First-principles data

evGW0@r2SCAN predicts that trigonal InAlSb$_{2}$ (P3m1, No. 156) ((0001) plane strained biaxially by -1.5%) has a theoretical bandgap of 1.21 eV.
HSE06 gives cubic TaCr$_{2}$ (Fd$\bar{3}$m, No. 227) a theoretical bandgap of 0.00 eV.
GGA-PBEsol predicts that delafossite silver aluminum oxide (R$\bar{3}$m, No. 166) (+1.6% (0001) biaxial strain, out-of-plane dimension fixed) has a theoretical bandgap of 1.45 eV. Measurements on unstrained AgAlO2 (3-layer polytype, R-3m) find a band gap of 3.2 eV (powder, diffuse reflectance).
B3PW91 gives tetragonal Sr$_{2}$CdO$_{3}$ (I4/mmm, No. 139) (pressure: 4 GPa) a theoretical bandgap of 3.31 eV.
B3PW91 predicts that trigonal BaVBiO$_{6}$ (P312, No. 149) has a theoretical bandgap of 2.51 eV.
HSE03 predicts that rhombohedral GaAl$_{3}$P$_{2}$Bi$_{2}$ (R3m, No. 160) ((0001) plane strained biaxially by +0.75%) has a theoretical bandgap of 0.00 eV.
HSE06 gives Ta3W4Ru (Pmm2) a theoretical bandgap of 0.00 eV.
SCAN gives tetragonal bismuth oxyselenide (Bi$_{2}$O$_{2}$Se) (I4/mmm, No. 139) a theoretical bandgap of 0.70 eV.
B1WC gives In2GaAlP4 (I-42m) a theoretical bandgap of 2.15 eV. In experiments on Al0.25Ga0.25In0.5P (alloy, F-43m), the band gap is 2.25 eV (disordered alloy, at direct-indirect crossover composition).
HSE06 predicts that MgCuZn2 (I4/mmm) has a theoretical bandgap of 0.00 eV.
HSE06 gives monoclinic CaCdZnS$_{3}$ (Cm, No. 8) a theoretical bandgap of 3.00 eV.
HSE12s gives monoclinic CoPt$_{3}$ (C2/m, No. 12) (+3.6% (001) biaxial strain, out-of-plane dimension fixed) a theoretical bandgap of 0.00 eV.
r²SCAN predicts that orthorhombic La$_{4}$PtIn$_{3}$ (Pmm2, No. 25) has a theoretical bandgap of 0.00 eV.
WC gives Rb (I4/mmm) a theoretical bandgap of 0.00 eV. Experiment gives Rb (Im-3m) a band gap of 0 eV (a metal, no gap).
PBE0 gives tetragonal YSi$_{2}$TaO$_{8}$ (I$\bar{4}$, No. 82) a theoretical bandgap of 5.78 eV.
HSE06 gives cubic SrLaAuGa (F$\bar{4}$3m, No. 216) a theoretical bandgap of 0.00 eV.
HSE06+D3 predicts that hexagonal GaAlTe$_{2}$ (P$\bar{6}$m2, No. 187) has a theoretical bandgap of 1.31 eV.
GGA-PBEsol predicts that monoclinic AlNb$_{2}$W$_{3}$ (P2/m, No. 10) has a theoretical bandgap of 0.00 eV.
DD-r2SCANH predicts that Zn2SiO4 (I-42d) (at 9 GPa) has a theoretical bandgap of 6.75 eV. Experiment gives Zn2SiO4 (willemite, R-3) at ambient pressure a band gap of 5.4 eV.
PBEsol+DMFT gives Ru6ZnSi (P4/mmm) a theoretical bandgap of 0.00 eV.
r²SCAN predicts that monoclinic Ta$_{10}$VCr (C2/m, No. 12) has a theoretical bandgap of 0.00 eV.
GGA-PBEsol predicts that orthorhombic Ca$_{2}$ZnNi$_{2}$ (Immm, No. 71) ((100) plane strained biaxially by +0.8%) has a theoretical bandgap of 0.00 eV.
B1WC gives SiO2 (C2221) a theoretical bandgap of 7.43 eV. When SiO2 (hexagonal, P3121) is measured, the band gap is 8.9 eV (direct).
revTPSS predicts that AgSc2AsSe2 (I-4m2) (+3% uniaxial strain along [100], other dimensions held) has a theoretical bandgap of 1.06 eV.